First-principles data

[HSE06] Ti4WRu3 (space group No. 139) (remark: doubtful: it includes the strain energy of another functional's geometry): enthalpy of formation = -0.7 eV per atom
[PET-OMat-S (machine-learned potential)] CaZr2Ir2 (space group No. 139): lowest zone-centre optic mode frequency (negative when imaginary) = 99.63 cm^-1
[PBEsol] Nb3MoCo2 (space group No. 42): intrinsic resistivity at 300 K = 51 μΩ cm
[PBEsol] CdIn2SiAsP3 (space group No. 8) (remark: doubtful): static relative permittivity = 15
[PBEsol] WMoRu4Rh2 (space group No. 38): mean atomic volume = 14 Å3/atom
[SCAN] RuCuAl2 (space group Fm-3m): enthalpy of formation = -0.6 eV per atom
[vdW-DF3-opt1] wurtzite BeTe, (11-20) plane strained biaxially by +0.75%: mean atomic volume = 23 Å3/atom
[LDA] Nb5Ge (space group No. 65): density of electronic states g(E) within roughly 0.4 eV on either side of the Fermi level = 0.884 states/eV per atom
[PET-MAD-S 1.6 (machine-learned potential)] CsRbV2As4 (space group No. 216): polycrystalline P-wave velocity = 3.636 km/s, shear sound speed (polycrystalline) = 0.952 km/s, elastic Debye temperature θ_D = 97.85 K
[PBEsol] AuPd (space group No. 141), in the PtPd lattice: density of electronic states g(E) within roughly 0.2 eV on either side of the Fermi level = 0.757 states/eV per atom, free-carrier plasma energy averaged over all directions = 5.491 eV, Drude plasma frequency for light polarized in the basal plane = 5.576 eV, Drude ħω_p (c-axis component) = 5.316 eV, bulk resistivity × MFP, directional mean = 11.03 10⁻¹⁶ Ω m², basal-plane resistivity scaling figure of merit (ρ_0λ) = 11.40 10⁻¹⁶ Ω m²
[SevenNet-l3i5 (machine-learned potential)] GaAl2N2P (space group No. 8): mean atomic volume = 14 Å3/atom
[r2SCAN] β-MoB: lattice constant a = 3.147 Å, cell parameter along the b axis = 8.493 Å, unit-cell edge length c = 3.083 Å, volumetric mass density = 8.606 g/cc, mean nearest-neighbour (NN) spacing = 2.081 Å; vs expt.: a = 3.142, b = 8.496, c = 3.072 Å (on the paper's own axes), density 8.4 g/cm³ (β)
[rev-vdW-DF2] Pt2AgAu (space group No. 10): mean atomic volume = 16 Å3/atom
[r2SCAN] NiCu2 (space group I4/mmm), on the lattice of PdCu2: density of electronic states g(E) within roughly 0.2 eV on either side of the Fermi level = 0.541 states/eV per atom, mean carrier speed at the Fermi energy = 4.510 10⁵ m/s, free-carrier plasma energy averaged over all directions = 5.215 eV, Drude plasma frequency for light polarized in the basal plane = 5.051 eV, Drude ħω_p (c-axis component) = 5.530 eV, bulk resistivity × MFP, directional mean = 9.962 10⁻¹⁶ Ω m²
[PET-OMat-S (machine-learned potential)] CaAg2SnSe4 (space group No. 82): mean atomic volume = 30 Å3/atom
[HSE12s] TiW6 (space group No. 166): mean atomic volume = 16 Å3/atom
[r2SCAN] wurtzite CdSe (space group P63mc): lowest zone-centre optic mode frequency (negative when imaginary) = 33.96 cm^-1, mean phonon thermal conductivity κ_ph at a temperature of 300 K = 8.228 W/m·K, lattice thermal conductivity in the c direction at 300 K = 8.646 W/m·K, isotopically pure lattice thermal conductivity κ_pure at 300 K, averaged over x, y and z = 8.447 W/m·K; vs expt.: thermal conductivity 9 W/(m K) (295 K), thermal conductivity 6.9 W/(m K) (hexagonal, single crystal, along c, undoped)
[r2SCAN] CdPb5Se3Te3 (space group P3m1) (remark: doubtful: the gap is so narrow that the bands may be inverted): hole eff. mass (directional harmonic avg.) = 0.272 m_e
[HSE06] FrCsAt2 (space group P4/mmm), +1.6% biaxial strain in the (001) plane, other dimensions held: calculated direct band gap = 3.467 eV
[TPSS] NaBrF2 (space group No. 194): calculated bandgap energy = 2.0 eV
[PBEsol] Li2CdSiS2Te2 (space group Fmm2) (remark: doubtful): conduction-band effective mass = 0.21 m_e
[r2SCAN] Ta4NiCo (space group No. 97), uniaxial strain ∥ [001]: +1%: lowest zone-centre optic mode frequency (negative when imaginary) = 65.04 cm^-1
[PBEsol] Ca2SnO4 (space group No. 74): calculated direct band gap = 2.574 eV; vs expt.: Ca2SnO4 (Pbam): band gap 5.05 eV
[optB86b-vdW] KSnO3 (space group No. 99): density of electronic states g(E) within roughly 0.2 eV on either side of the Fermi level = 1.308 states/eV per atom
[HSE06] BaPdO3 (space group No. 186) (remark: doubtful): hole eff. mass (directional harmonic avg.) = 3.408 m_e
[CHGNet 0.3.0+D3(BJ) (machine-learned potential)] Ba2WO5 (space group No. 62), uniaxial strain ∥ [100]: +1.2%: mean atomic volume = 16 Å3/atom
[SevenNet-0 (machine-learned potential)] Zr3GeO8 (space group No. 47): enthalpy of formation = -2.8 eV per atom
[LDA] BaCuAlSi2 (space group No. 119), uniaxial strain ∥ [001]: +1.6%: lowest zone-centre optic mode frequency (negative when imaginary) = 38.69 cm^-1
[PBEsol] ScPt2Zn3 (space group P6/mmm): lowest zone-centre optic mode frequency (negative when imaginary) = 33.09 cm^-1, basal-plane resistivity due to electron-phonon scattering at 300 K = 23.81 μΩ cm, e-ph resistivity at 300 K (I ∥ c) = 8.280 μΩ cm, electron-phonon coupling parameter = 0.511, electron mean free path at 300 K = 7.212 nm
[PBEsol+D3(BJ)] Mg4SSe2Te (space group No. 160): enthalpy of formation = -1.1 eV per atom
[PET-OMat-S+D3(BJ) (machine-learned potential)] CuIn2SbSe2 (space group No. 119): lowest zone-centre optic mode frequency (negative when imaginary) = 29.98 cm^-1
[HSE06] GeSiC2 (space group No. 160), sheared by +2.4% between the [1-100] and [0001] axes: calculated bandgap energy = 0.9 eV